Simulation summary

D022 Al3Ti (No. 139), interstitial Ag atom
functional: r2SCAN
remark: with the framework broken
Ag binding energy (one added atom): -2.42 eV

HfO5Te (No. 15)
functional: r2SCAN, averaged at 300 K, over all directions
mean hole effective mass mh*: 2.08 m_e

InNa4O24Sc3Si8 (No. 3)
functional: r2SCAN
bulk modulus K: 111 GPa

Pd8Ga2Te (P4/mmm), (001) surface
functional: r2SCAN
WF: 4.9 eV

Ag24CS32Sb7 (No. 8), (100) slab
functional: r2SCAN
surface energy σ: 0.2 J/m²

CdMnO4Sn (No. 91)
functional: HSE06
theoretical minimum direct energy gap: 1.40 eV
density: 6.27 g/cm^3
energy relative to competing phases: -13 meV/atom

BaF10Te2 (No. 15)
functional: PBEsol ΔSCF, scaled to measurement
estimated position of the lowest-energy 4f–5d absorption of trivalent cerium: 4.82 eV

stannite-type Cu2GeTe4Zn, (001) slab
functional: the study of adsorption in HSE06 (starting from r2SCAN's structures)
ΔE_S* (HSE06): 0.89 eV

AgKO (No. 139)
functional: r2SCAN
density: 4.11 g/cm^3
energy relative to competing phases: -58 meV/atom
cohesive energy: 3.07 eV atom⁻¹
observed: AgKO (tetragonal, I-4): density 4.04 g/cm³ (X-ray density)

CuO32Se8Te7 (No. 1)
functional: r2SCAN
remark: the magnetic order is undecided
magnetization M: 0.0 Bohr magnetons per atom

O4SiZn2-IV, interstitial Li atom
functional: r2SCAN
excess volume of the cell with one added Li atom over the pristine cell: 11.7 Å^3
change in total magnetic moment of the cell on adding one Li atom: 0.00 Bohr magnetons

NaO3Ta (No. 12)
functional: HSE06
theoretical minimum direct energy gap: 5.38 eV
theoretical band gap with SOC: 5.27 eV
observed: NaO3Ta (orthorhombic perovskite, Pnma): band gap 4.0 eV; NaO3Ta (perovskite, Pnma): band gap 4.0 eV (powder, solid-state synthesis at 850 °C)

Al2GeMgN4 (No. 121)
functional: r2SCAN+rVV10
density: 3.91 g/cm^3
energy relative to competing phases: 37 meV/atom
cohesive energy: 5.27 eV atom⁻¹

Ag2HgS2SnTe2 (No. 5)
functional: r2SCAN
formation energy: -0.2 eV atom⁻¹

Bi3Cu4O32ScW8 (No. 2)
functional: HSE06
theoretical band gap with SOC: 2.02 eV
density: 7.70 g/cm^3
energy relative to competing phases: 33 meV/atom

Al8As7P (No. 216)
functional: HSE06
formation energy: -0.6 eV atom⁻¹

BiTe3Zr4 (No. 59)
functional: r2SCAN
formation energy: -0.9 eV atom⁻¹

BiCaLi (No. 62), (101) slab
functional: r2SCAN
surface energy σ: 0.7 J/m²

iota-phase Ce7O12, (0001) slab
functional: r2SCAN
remark: on (0001), next to O
E_ads(dissociated CH4, adjacent fragments, r2SCAN): 1.08 eV

Ca2NbNdO6 (No. 14), (010) slab
functional: r2SCAN
surface energy σ: 1.1 J/m²

GaN4Sc3 (No. 221)
functional: r2SCAN+rVV10
bulk modulus K: 215 GPa

AlOI (Pca21)
functional: r2SCAN+rVV10
formation energy: -2.1 eV atom⁻¹

Nb2Te6Zr (No. 162), (0001) slab
functional: rev-vdW-DF2
WF: 4.9 eV

GeSSe (No. 14), (100) slab
functional: HSE06, as a correction to r2SCAN+rVV10
IP (HSE06, most stable facet): 6.53 eV
depth of the HSE06 conduction band minimum below the vacuum level: 3.91 eV